Calculated properties

1. LaCuF6 in R-3: hybrid DFT (HSE06) computed minimum vertical gap between the valence and conduction bands 4.27 eV
2. C16H20Cl2NiO10 in #2: hybrid DFT (HSE06) computed minimum vertical gap between the valence and conduction bands 4.50 eV
3. C12H8N2O6U in #9: hybrid DFT (HSE06) computed minimum vertical gap between the valence and conduction bands 4.09 eV, computed fundamental gap including spin–orbit effects 3.86 eV, computed direct band gap with SOC 3.86 eV
4. NaCu2PSe4 in I-42m: hybrid DFT (HSE06) computed minimum vertical gap between the valence and conduction bands 2.12 eV, computed fundamental gap including spin–orbit effects 1.96 eV
5. spinel cobalt rhodium oxide: hybrid DFT (HSE06) computed minimum vertical gap between the valence and conduction bands 2.72 eV
6. FrTlS4 in P1: hybrid DFT (HSE06) computed minimum vertical gap between the valence and conduction bands 2.25 eV, computed fundamental gap including spin–orbit effects 1.95 eV, computed direct band gap with SOC 2.06 eV
7. Ba2ThRuO6 in C2/m: hybrid DFT (HSE06) computed minimum vertical gap between the valence and conduction bands 1.83 eV
8. C5H4NI in #43: r2SCAN+rVV10 computed minimum vertical gap between the valence and conduction bands 3.84 eV, computed fundamental gap including spin–orbit effects 3.71 eV
9. BiCO3 in #166: hybrid DFT (HSE06) computed minimum vertical gap between the valence and conduction bands 2.63 eV, computed fundamental gap including spin–orbit effects 2.02 eV, computed direct band gap with SOC 2.23 eV
10. SrRuO3 (monostrontium ruthenate) in #12: hybrid DFT (HSE06) computed minimum vertical gap between the valence and conduction bands 1.83 eV, computed fundamental gap including spin–orbit effects 1.71 eV; vs experimental value: SrRuO3 (Pnma): band gap 0 eV (a metal, no gap)
11. (NH4)2CuBr4·2H2O in #136: hybrid DFT (HSE06) computed minimum vertical gap between the valence and conduction bands 3.07 eV
12. PaSnSe3 in #11: r2SCAN+rVV10 computed minimum vertical gap between the valence and conduction bands 0.43 eV, computed fundamental gap including spin–orbit effects 0.22 eV